Calculated properties

According to SevenNet-l3i5 (machine-learned potential), Mo2 Ti5 (#139) (remark: doubtful: it relaxed to a cell whose proportions differ from the given one's by over 8%) has a bulk modulus of 134 GPa.
At the r2SCAN level, Cd2Zn5Te7 (R3m) (+1% biaxial strain in the (0001) plane) shows a lattice constant a of 4.447 Å, a lattice constant c of 75.57 Å, a density of 5.562 g/cm³, a mean distance to the nearest neighbour of 2.675 Å, a shortest distance from Te to its first shell of neighbours of 2.643 Å and a longest distance from Te to its first shell of neighbours of 2.825 Å.
At the PBEsol+SOC level, Cr1 Ga6 Zn6 (#12) shows a magnetic moment of 0.22 μB/atom.
According to EAM (force field), Fe1 Ni1 Pt2 (#123) (+0.75% (001) biaxial strain) has a volume of 12.7 Å³/atom.
According to r2SCAN+D3(BJ), C1 S2 (#136) has an elastic constant C33 of 8.52 GPa, an elastic constant C44 of 3.48 GPa and a Poisson's ratio (Hill average) of 0.330.
According to TM, Se6 Ti1 W2 (#187) has a calculated band gap of 0.00 eV.
According to MN15-L, C3 Ti2 V2 (#160) (+2% (0001) biaxial strain) has a density of states within about 0.2 eV of the Fermi level of 0.397 states/eV per atom.
According to PBEsol+DMFT, PdNi6In3Sn2 (P-3m1) has a calculated band gap of 0.00 eV.
According to MACE-MPA-0 (machine-learned potential), As2 Ga7 P2 Sb3 (#160) has an elastic constant C44 of 26.08 GPa, a Poisson's ratio (Hill average) of 0.281, a Vickers hardness (empirical estimate) of 4.278 GPa, a longitudinal speed of sound in a polycrystal of 4.326 km/s, a transverse speed of sound in a polycrystal of 2.386 km/s and an elastic Debye temperature of 269.4 K.
At the PBEsol level, Cu1 Ge1 Li1 Se3 (#1) shows a calculated smallest direct gap of 0.170 eV.
According to AFQMC, Ag1 Ga1 S2 (#156) has a cohesive energy of 3.486 eV/atom.
At the PBEsol level, Be1 Cd3 Se1 Te3 (#8) shows a calculated smallest direct gap of 0.805 eV.
At the BLYP level, In1 La1 Se1 Te1 (#160) shows a lowest optical phonon at the zone centre (negative if imaginary) of 38.56 cm⁻¹.
According to LDA, Ge2 Zr1 (#180) has a formation energy of -0.64 eV/atom.
According to PBEsol, CrFeIr2 (Pmmm) has a formation energy of -0.14 eV/atom.
According to HSE06, Al3 Cu1 Ir1 La3 Ni1 (#189) has a density of states within about 0.4 eV of the Fermi level of 0.547 states/eV per atom.
According to PBEsol, Ag3Cu3Ga2 (Pmmm) (on the lattice of Pd3Cu3Ga2) has a bulk modulus of 190 GPa.
At the r2SCAN+D3(BJ) level, S8 Ta1 Ti1 V1 W1 (#10) shows a magnetic moment of 0.15 μB/atom.
At the DD-r2SCANH level, Ag1 Cs2 H6 Sc1 (#225) shows a calculated smallest direct gap of 4.208 eV.
According to optPBE-vdW, Cu1 Lu1 O2 (#166) (remark: doubtful) has a hole mass (harmonic mean over directions) of 1.541 m_e.
At the B3PW91 level, Ag1 Eu1 F1 Te1 (#129) shows a largest spin moment on one atom of 6.714 μB.
At the PBEsol level, Co1 Ga3 Ge2 Sc3 (#189) (+0.75% uniaxial strain parallel to [1-100]) shows a volume of 16.4 Å³/atom.
According to r2SCAN, zinc-blende ZnPo has a lattice constant a of 6.326 Å, a density of 7.199 g/cm³ and a mean distance to the nearest neighbour of 2.739 Å. In the lab, ZnPo (F-43m) shows a = 6.309 Å (X-ray powder diffraction) and a density of 7.2 g/cm³ (sphalerite).
At the HSE06 level, Cs1 H1 S1 (#11) shows a volume of 31.9 Å³/atom.
According to SevenNet-0 (machine-learned potential), Ga2 Lu9 Zn1 (#65) (remark: doubtful: it relaxed to a cell whose proportions differ from the given one's by over 8%) has a bulk modulus of 57 GPa.
At the r2SCAN+D3(BJ) level, Ge1 Se3 Ti1 (#148) (pressurized to 1.5 GPa) shows a change in volume of -3.900 %.
At the r2SCAN level, La1 O6 Os1 Sb1 (#149) shows an elastic constant C11 of 205.8 GPa, an elastic constant C12 of 191.4 GPa, an elastic constant C13 of 102.6 GPa, an elastic constant C33 of 161.3 GPa, an elastic constant C44 of 58.94 GPa and a largest spin moment on one atom of 1.608 μB.
At the PBEsol level, a two-dimensional structure of Ag1 Bi1 Sb2 Se6 (remark: doubtful) shows an ionization potential of 5.28 eV.
According to PBEsol, C15 PuNi2 (Fd-3m) (remark: doubtful) has a volume of 14.2 Å³/atom. Experimentally, it has a volume of 15.29 Å³/atom (diffraction).
According to PBEsol+DMFT, Ga1 O3 V1 (#161) has a largest lasting moment of a d shell in the paramagnet of 1.954 μB and a largest instantaneous moment of a d shell of 2.141 μB.
According to PET-OMat-S (machine-learned potential), Al3 Co4 Ga1 Hg4 Rh4 (#215) (pressurized to 1.5 GPa) has a volume of 14.7 Å³/atom.
At the PBEsol level, Br2 Cl4 Cs2 S1 (#139) shows a formation energy of -1.10 eV/atom.